First-principles data

Compound, Symmetry, Case, Theory, Computed energy band gap [eV], expt.
zinc-blende indium phosphide, "F-43m, cubic", -1% (001) biaxial strain, HSE06@PBE, 1.08, unstrained InP (F-43m): band gap = 1.41 eV (direct)
CsCdF3, Pm-3m, on the lattice of CsMgF3, PBEsol, 3.58, -
CoNi4Si10, "Immm, orthorhombic", "uniaxially strained by +3% along [001], zero transverse strain", PBE, 0.00, -
MoSTe, "R3m, rhombohedral", -, HSEsol, 0.74, -
Ta3SbO10, "P4mm, tetragonal", -, HSE06, 3.03, -
WMoSe2Te2, "P3m1, trigonal", +1.5% (0001) biaxial strain, GW (G0W0@PBE), 0.91, -
Ti2CN, "Cmmm, orthorhombic", sheared by +4.5% between the [100] and [010] axes, r2SCAN, 0.00, -
TaNb2AsO10, "Pm, monoclinic", at a pressure of 2.5 GPa, HSE06@PBE, 3.13, -
GaB2N3, "P3m1, trigonal", -, PBEsol, 2.16, -
Mo, Im-3m, +0.75% biaxial strain in the (001) plane, PW91, 0.00, "unstrained Mo (Im-3m): band gap = 0 eV (a metal, no gap)"
Ga2BiSb3Te9, -, "freestanding sheet, lattice parameters set to InGa2Sb3Te9 values", PBEsol, 0.16, -
CuZn2GaSe4, "R3m, rhombohedral", +2% (0001) biaxial strain, rSCAN, 0.00, -
Ga4AlAs5, "Imm2, orthorhombic", uniaxial [100] strain of -1.5%, HSE06@PBE, 1.44, "Al0.2Ga0.8As (alloy, F-43m): band gap = 1.76 eV (film, low temperature, -400 mV bias, photocurrent onset)"
RuIr, Pm-3m, -, TPSS, 0.00, -
Hf2SeTe3, P3m1, -, r2SCAN, 0.00, -
In7GaNSb7, Cm, -, PBEsol, 0.00, -